formula	space group	case	experiment	method	remark	m_e* [m_0]
As₂Au₃CsK₂	R-3m	-	-	OFR2	doubtful	0.29
MgP₂	I4₁22	-	-	r2SCAN	-	0.22
chalcopyrite P₂SiZn	-	-	electron mass = 0.11 m_e (300 K, Hall effect)	r2SCAN	-	0.35
HInSnSr	P3m1	-	-	TASK	doubtful	0.22
BaSrO4	C2/m	1 + 1 superlattice	-	AM05	-	0.57
AgAuFrKTe₂	P3m1	superlattice with 1/1 periodicity	-	HSEsol	doubtful: the gap is so narrow that the bands may be inverted	0.03
Br₂Cl₄CsRb	R-3m	superlattice with 1/1 periodicity	-	PBEsol+D3	-	0.91
Al₂K₂S₃Se	Cm	-	-	PBEsol	doubtful	0.40
C₂CuRb	P4₂/mmc	-	-	LDA	-	0.37
AuLa₂LiO₂STe	Pmm2	superlattice with 1/1 periodicity	-	HSE06	-	0.34
Cs2Au2TeSe	C2/m	2 + 2 superlattice	-	r2SCAN	doubtful	0.38
SrCaMo2O8	I-4	1 + 1 superlattice	-	BLYP	-	2.67
O₃SrTi	Amm2	-	O3SrTi (Pm-3m): electron mass = 1.8 mₑ (roughly, a density-of-states mass, at light doping, below 9 K, from the electronic specific heat, on Nb-doped single crystals)	LDA	-	0.56
Cd₃MgS₂Se₂	R3m	superlattice with 2/2 periodicity	-	r2SCAN+D4	-	0.15
CdSn₂Te₄Zn	P3m1	superlattice with 1/1 periodicity	-	optPBE-vdW	-	0.33
K2AlRhSeS3	Cm	1 + 1 superlattice	-	r2SCAN	-	0.55
full-Heusler AuBiSr₂	-	-	-	PBEsol	-	0.11
Sc3InSe3S3	R3	1 + 1 superlattice	-	PBEsol	-	0.74
BaBiHZn	P3m1	-	-	GLLB-SC	-	0.03
scheelite-type CaO₄Se	-	-	-	SG4	-	0.54
AlGaSe₃	Pmm2	superlattice with 1/1 periodicity	-	r2SCAN	-	0.22
Na₂SSeSr	P3m1	superlattice with 3/3 periodicity	-	HSE06	-	0.26
AsPSnZn	I2₁2₁2₁	superlattice with 1/1 periodicity	-	GLLB-SC	-	0.05
AgAlGaS3Br	Pm	2 + 2 superlattice	-	HSE06	-	0.28
BaS₆Sr	C2	superlattice with 1/1 periodicity	-	PBEsol	-	0.85
AsGeMgSb	P-4	superlattice with 2/2 periodicity	-	PBEsol	-	0.05
chalcopyrite AlCuSe₂	-	-	-	r2SCAN+D3(BJ)	-	0.15
SSeZn₂	P-4m2	superlattice with 3/3 periodicity	-	TM	-	0.14
Ba2Sr2AgAuO4F2	Cm	2 + 2 superlattice	-	HSE06	-	0.97
InKSb	C2/m	-	-	r2SCAN	-	0.15
Ag2ScAlO4	P2/m	3 + 3 superlattice	-	HISS	-	0.61
CaGe₂O₆Sr	P4/mmm	superlattice with 1/1 periodicity	-	HSE06	-	0.22